Simulation summary

In the lab, PtCu3 (Pm-3m) shows a = 3.682 Å (ordered Cu3Au type). DFT (r2SCAN) predicts that Cu3Au-type PtCu3 has a lattice constant a of 3.689 Å, a density of 12.76 g/cm³, a mean distance to the nearest neighbour of 2.608 Å and a shortest distance between two atoms of 2.608 Å.
hybrid DFT (HSE06) gives TaVO5 (Pmc21) a computed widest gap near the Fermi level of 2.859 eV and a computed gap between filled and empty levels of 2.859 eV.
DFT (PBEsol) gives orthorhombic HoCuS2 (Pnma) (remark: not the ground state) a net moment of 1.0 μB/atom.
DFT (PBEsol) predicts that orthorhombic TaWCo6 (Pmm2) has a lattice constant a of 4.054 Å, a lattice constant b of 5.082 Å, a lattice constant c of 4.439 Å, a density of 13.04 g/cm³, a mean distance to the nearest neighbour of 2.478 Å and a mean distance from Ta to its 12 nearest neighbours of 2.553 Å.
hybrid DFT (HSE06) gives a (100) film of RuIn3 (about 10 Å thick) (remark: doubtful: the cells may be in different spin or electronic states, so their differences needn't come from the stated change) a work function of 4.0 eV.
DFT (r2SCAN) gives Fr4RbBr5 (Immm) a volume of 50 Å³/atom.
DFT (r2SCAN) gives a neutral La vacancy (site 1 of 2) in La8Sn5Te (I-4) (28-atom cell) a mean outward shift of the defect site's first shell of neighbours of -0.016 Å and a largest shift of a host atom of 0.398 Å.
hybrid DFT (HSE06) gives the (100) surface of SrAu5Ga (I-4m2) (7.1 Å film) a density of states within about 0.2 eV of the Fermi level of 0.241 states/eV per atom.
BEEF-vdW gives a (100)-oriented monoclinic Sc3Pd7 surface (C2/m) (21.1 Å film) a work function of 3.8 eV.
DFT (LDA) gives orthorhombic Zr3C2 (Immm) a density of states within about 0.4 eV of the Fermi level of 0.504 states/eV per atom.
DFT (PBEsol) gives a (100)-oriented tetragonal AlB2As3 surface (I-4m2) (3.5 Å film) an electron affinity of 4.0 eV.
hybrid DFT (HSE06) gives La6Mn2InGaS14 (P3) (remark: not the ground state) a computed band gap of 2.9 eV.
MS0 predicts that tetragonal Ti8GaC4 (I4/m) has a density of states within about 0.4 eV of the Fermi level of 0.552 states/eV per atom.
DFT (r2SCAN) predicts that cubic LiCo2Si (Fm-3m) has a computed band gap of 0.0 eV.
N12 gives monoclinic Au2AsPO8 (C2) (remark: doubtful: it relaxed to a cell whose proportions differ from the given one's by over 8%) a mean electron mass of 4.24 m_e.
DFT (PBEsol) predicts that a (11-20)-oriented rhombohedral Mn2AuC surface (R-3m) (5.8 Å film) has a net moment of 1.2 μB/atom.
In the lab, Sr2LaFe3O9 (P-3c1) shows an ordered moment of 2.53 μB (for Fe, 5 K, neutron powder diffraction). hybrid DFT (HSE06) gives trigonal Sr2LaFe3O9 (P-3m1) a largest spin moment on one atom of 3.818 μB.
DFT (r2SCAN) predicts that a neutral niobium-site vacancy (V_Nb) (10-fold site) in a sheet of Nb3Se2 (45-atom cell) has a height between the outermost atoms of 5.576 Å, a mean outward shift of the defect site's first shell of neighbours of -0.056 Å and a largest shift of a host atom of 0.240 Å.
r2SCAN+SOC predicts that a (110)-oriented tetragonal RhBi4 surface (P4/nbm) (6.6 Å film) has a density of states within about 0.2 eV of the Fermi level of 0.522 states/eV per atom.
PET-MAD-S 1.6 (machine-learned potential) gives monoclinic TaAs2 (tantalum diarsenide) (C2/m) a volume of 18 Å³/atom.
r2SCANh predicts that a neutral selenium-site vacancy (V_Se) (6-fold site) in orthorhombic BaCaZnSe3 (Cmcm) (36-atom cell) has a computed widest gap near the Fermi level of 2.437 eV and a computed gap between filled and empty levels of 2.437 eV.
rVV10 predicts that Hf2NbTe6 (C2/m) has a density of states within about 0.4 eV of the Fermi level of 0.524 states/eV per atom, a shear modulus (Hill average) of 14.07 GPa, a Young's modulus (Hill average) of 36.39 GPa and a Poisson's ratio (Hill average) of 0.293.
DFT (r2SCAN) gives the (100) surface of HfTi2Ga2 (P4/mbm) (10.8 Å film) a mean distance to the nearest neighbour of 2.654 Å, a distance between the film's outermost nuclei of 9.540 Å and a shortest distance between two atoms of 2.549 Å.
DFT (r2SCAN) predicts that a (110)-oriented monoclinic Nb2RuTe4 surface (C2/m) (7.1 Å film) has a mean distance to the nearest neighbour of 2.634 Å, a distance between the film's outermost nuclei of 6.228 Å and a shortest distance between two atoms of 2.522 Å.
r2SCAN+rVV10 predicts that a neutral selenium-site vacancy (V_Se) (site 3 of 7) in trigonal Sn2Pt3S3Se7 (P3m1) (45-atom cell) has a mean outward shift of the defect site's first shell of neighbours of -0.011 Å and a largest shift of a host atom of 0.688 Å.
DFT (r2SCAN) gives a (010)-oriented monoclinic MgCd4Se5 surface (Cm) (8.6 Å film) an electron affinity of 4.1 eV.
DFT (PBEsol) gives monoclinic YInGaN3 (P2_1) a mean electron mass of 0.33 m_e.
DFT (PBEsol) gives a (110)-oriented tetragonal Nb5WMn4 surface (P4/mmm) (8.7 Å film) a work function of 4.6 eV.
mTASK predicts that a (001) film of CsLiPbSe2 (about 10 Å thick (on the ordered crystal's own axes), with Tl for the outermost Cs) has a computed band gap of 2.2 eV.
r2SCAN+SOC gives a neutral H interstitial in Y5Ge3 (Fmmm) (32-atom cell) a density of states within about 0.4 eV of the Fermi level of 0.836 states/eV per atom.
HSE12s gives a (11-20)-oriented trigonal BeZn2Se2Te surface (P3m1) (8.0 Å film) a computed band gap of 3.1 eV.
SCAN predicts that orthorhombic CuGaSeTe (I2_12_12_1) (remark: doubtful: it includes the strain energy of another functional's geometry) has an energy of formation of -0.4 eV/atom.